DFT results

We ran LDA on Al4BAs3Bi2 [No. 160] and found that its calculated energy gap is 0.00 eV.

We ran GGA-PBEsol on Ga3AlBi3As [No. 6] and found that its calculated energy gap is 0.00 eV.

When ordered CdBr1.25Cl0.75 [No. 6] is calculated with HSE06+D3(BJ), the calculated energy gap is 4.20 eV.

When TiNiCu [No. 107] is calculated with r2SCAN+rVV10, the calculated energy gap is 0.00 eV.

We ran HSE06 on AuInS2 [No. 115] and found that its calculated energy gap is 0.31 eV.

When SbO2F [Cc] is calculated with LDA+SOC, the calculated energy gap is 1.18 eV.

We ran PBEsol+SOC on ScVSi [No. 129] and found that its calculated energy gap is 0.00 eV.

When LaIrGa3 [No. 107] (at the lattice parameters of LaNiGa3) is calculated with SCAN, the calculated energy gap is 0.00 eV.

We ran PBE0-1/3 on ZrSi2C3 [No. 44] and found that its calculated energy gap is 2.32 eV.

When MgSn5 [Cmmm] is calculated with HSE06 (remark: doubtful: it relaxed to a cell whose proportions differ from the given one's by over 8%), the calculated energy gap is 0.00 eV.

We ran r2SCAN+D3(BJ) on BaMgBiF [P4/nmm] (-1% biaxial strain in the (001) plane) and found that its calculated energy gap is 1.38 eV. As measured, unstrained BaMgBiF (LaOAgS-type (1111) tetragonal, P4/nmm) has a band gap of 0.9 eV (powder, diffuse reflectance).

We ran PBEsol+SOC on CaLa2InS [No. 123] and found that its calculated energy gap is 0.00 eV.

We ran M05-2X on SrCaAg2P2 [No. 164] and found that its calculated energy gap is 2.95 eV.

We ran HSE06 on CsInBr3 [No. 44] (-1.5% biaxial strain parallel to (001)) and found that its calculated energy gap is 3.60 eV.

We ran HSE06 on ordered Hf0.75Ti0.25P [No. 156] (at a pressure of 2.5 GPa) and found that its calculated energy gap is 0.00 eV.

When Ag4Au2TaNbS8 [No. 115] (-3% biaxial strain parallel to (001), zero out-of-plane strain) is calculated with TASK, the calculated energy gap is 2.02 eV.

We ran OFR2 on MgZr3N [Pmmm] and found that its calculated energy gap is 0.00 eV.

We ran HSE06 on AlBP2 [No. 156] (at a pressure of 1.5 GPa) and found that its calculated energy gap is 1.20 eV.

We ran HSE06 on HgGaAlTe2SSe [P1] and found that its calculated energy gap is 1.62 eV.

When YNiAuZn [No. 160] is calculated with HSE06, the calculated energy gap is 0.00 eV.

When Sc3PdAl3Si2 [No. 189] is calculated with r²SCAN, the calculated energy gap is 0.00 eV.

When Mg2Ni3Si Laves phase is calculated with GGA-PBEsol, the calculated energy gap is 0.00 eV.

We ran SCAN0 on AlBPSb [No. 156] (+1% biaxial strain parallel to (0001)) and found that its calculated energy gap is 2.09 eV.

When ordered InP0.5Sb0.5 [No. 31] is calculated with HSE06, the calculated energy gap is 0.18 eV.

We ran rVV10 on Sb6S3Se2Te4 [Cm] (at 1.5 GPa) (remark: doubtful: the gap is so narrow that the bands may be crossed or inverted) and found that its calculated energy gap is 0.04 eV.

We ran M08-HX on CdZn4Se4Te [No. 160] (+1.6% biaxial strain parallel to (11-20)) and found that its calculated energy gap is 2.99 eV.

We ran r²SCAN on TaNb4Mo [No. 65] (under uniaxial strain of +2% in the [100] direction, other dimensions fixed) and found that its calculated energy gap is 0.00 eV.

We ran DD-PBE0 on SrMgNBr [No. 166] and found that its calculated energy gap is 3.45 eV.

We ran GGA-PBEsol on TiAgB [No. 63] (+1.2% biaxial strain parallel to (100)) and found that its calculated energy gap is 0.00 eV.

When beta-silyl rubidium is calculated with GGA-PBEsol, the calculated energy gap is 1.93 eV.

We ran WC on beryllium telluride (BeTe) [No. 216] and found that its calculated energy gap is 1.90 eV. As measured, it has a band gap of 2.8 eV (zinc blende, 300 K, indirect, optical reflection).

When BaSrAgBi [No. 216] is calculated with GW (G0W0@r2SCAN), the calculated energy gap is 0.42 eV.